First-principles data

Mg3LaPr2Ag3 in Amm2 by PBEsol -> density ρ 6.149 g/cm3, mean nearest-neighbor separation 2.971 Å, unit-cell parameter a 4.362 Å, lattice parameter b 13.26 Å, lattice constant c 7.633 Å, average Pr-site bond length (11 nearest neighbors) 3.342 Å
TiTaCo4Pt2 in Pmm2 by BEEF-vdW -> calculated energy gap 0.00 eV
TaPd12 in Im-3 by PBEsol (remark: without LO-TO splitting) -> highest Γ-point phonon frequency 227 cm⁻¹
La3Ni4Ga2 in C2/m by rSCAN -> average DOS within approximately ±0.2 eV of the Fermi level 0.759 states/eV per atom
Mn2CuGe in P4/mmm, spins 90° spiral by PBEsol -> mean nearest-neighbor separation 2.571 Å
ordered Hg0.5Zn0.5Te in P3m1 by vdW-DF2 -> optical reflectivity at a wavelength of 589 nm 43.13 %, RI at 589 nm 4.023, 589 nm extinction coefficient 1.751, RI at 193 nm 1.119, 193 nm extinction coefficient 2.034
ordered InP0.25Sb0.75 in R3m, -2.25% uniaxial strain along [0001] by r²SCAN -> mean ε_trans 0.558 %
Sr2IrPtGa4 in Amm2, +0.75% biaxial strain in the (001) plane by PET-MAD-S 1.6 (machine-learned potential) -> E_strain 1.120 meV atom⁻¹, average of the two in-plane principal stresses (tension taken as positive) 1.104 GPa
selenium trioxide (SeO3) in P-421c by MACE-MPA-0+D3(BJ) (machine-learned potential) (remark: doubtful: it relaxed to a cell whose proportions differ from the given one's by over 8%) -> volume per atom 17.0 Å³ per atom [measured: volume 15.32 Å³/atom (diffraction)]
Nb2Co2SiGe in P-4m2, +1.2% uniaxial strain along [001] by r²SCAN -> E_strain 1.819 meV atom⁻¹, uniaxial normal stress (compression negative) 3.328 GPa
RbV2S2O in P4/mmm, on the lattice of CsV2S2O by PBEsol -> average DOS within approximately ±0.4 eV of the Fermi level 0.344 states/eV per atom, arithmetic mean of the Voigt and Reuss shear moduli 34.76 GPa, VRH-averaged elastic modulus E 85.77 GPa, highest spin magnetic moment among all atomic sites 1.341 μB, ν_H 0.234, aggregate compressional wave velocity V_P 5.020 km s⁻¹
ordered W0.5Mo0.5S1.5Se0.5, isolated sheet by optB86b-vdW -> conduction-band effective mass 0.42 mₑ
α-sodium cobalt oxide, +1% uniaxial strain along [1-100], other dimensions held by HSE03 -> calculated energy gap 3.67 eV
TiZrTaSe6 in P3m1 by HISS -> average DOS within approximately ±0.2 eV of the Fermi level 0.273 states/eV per atom
Ta2Ni12Si7 in P-3 by MACE-MPA-0 (machine-learned potential) -> volume per atom 12.0 Å³ per atom
Ta6VFe in Pmmm by PBEsol+DMFT -> maximum long-time d-shell magnetic moment in the paramagnetic phase 0.451 μB, highest instantaneous on-site magnetic moment of the d electrons 1.873 μB, mass enhancement m*/m 1.185
TaWRuNi5 in Amm2 by HSE06 -> volume per atom 12.1 Å³ per atom
SrLu2HfO6 in R-3, on the lattice of SrLa2HfO6 by PBEsol -> calculated energy gap 3.18 eV
Mg2IrRhZn4 in Amm2 by PBEsol -> average DOS within approximately ±0.2 eV of the Fermi level 0.323 states/eV per atom
platinum tetrafluoride (PtF4) in I41md, +1.5% uniaxial strain along [110], other dimensions held by HSE06 (remark: doubtful: the cell may not be fully relaxed) -> conduction-band effective mass 6.06 mₑ
Yb3Ag2HgGe3 in Amm2 by HSE06 -> calculated energy gap 0.00 eV
Sr2OTe in P4/nmm, at 4 GPa by MS2 -> median photon energy of the optical transitions 6.040 eV
PtAu4Ag4 in I4/mmm by PET-MAD-S 1.6 (machine-learned potential) -> stiffness matrix element C44 34.95 GPa, ν_H 0.390, aggregate compressional wave velocity V_P 3.207 km s⁻¹, transverse sound velocity v_t of the polycrystalline aggregate 1.363 km s⁻¹, Θ_D (elastic) 177.2 K
KHgPS4 in I-4 by PBEsol (remark: doubtful) -> hole effective mass m_h* harmonically averaged over directions 2.781 mₑ